First-principles data

ZrS3 [P21/m] was studied in GFN1-xTB (tight binding) (remark: doubtful: it relaxed to a cell whose proportions differ from the given one's by over 8%; without LO-TO splitting), where its highest-frequency Γ mode without LO–TO splitting equals 478 cm⁻¹. Experimentally, ZrS3 (P21/m) has a highest zone-centre phonon of 530 cm⁻¹ (Raman).
AuSbSe₂ [R-3m] was studied in r²SCAN, where its orientationally averaged effective hole mass (harmonic average) equals 0.522 m_e.
Within GGA-PBEsol, Al₄PAsSb₂ [R3m] is found to have a volume per atom of 25.2 Å³/atom.
Within HSE, TaNbNi [Fmmm] (remark: doubtful: it includes the strain energy of another functional's geometry) is found to have an E_f of -0.17 eV per atom.
InGa₃TlSb₅ [R3m] was studied in PET-OMat-S (machine-learned potential), where its E_f equals -0.06 eV per atom.
Pb₄CdS₅ [I4] was studied in r²SCAN, where its electron band mass equals 0.23 m_e.
Within GGA-PBEsol, AgAuSn₈ [C222] (biaxial ε∥ = -2%, (100) plane) (remark: without LO-TO splitting) is found to have a highest-frequency Γ mode without LO–TO splitting of 156 cm⁻¹.
Ti₂Pd₂NiCuZn₂ [P-4m2] was studied in r²SCAN (remark: doubtful: the k-mesh, or the interpolation on it, may be too coarse), where its a-axis lattice constant equals 4.270 Å and its c-axis lattice parameter equals 6.053 Å.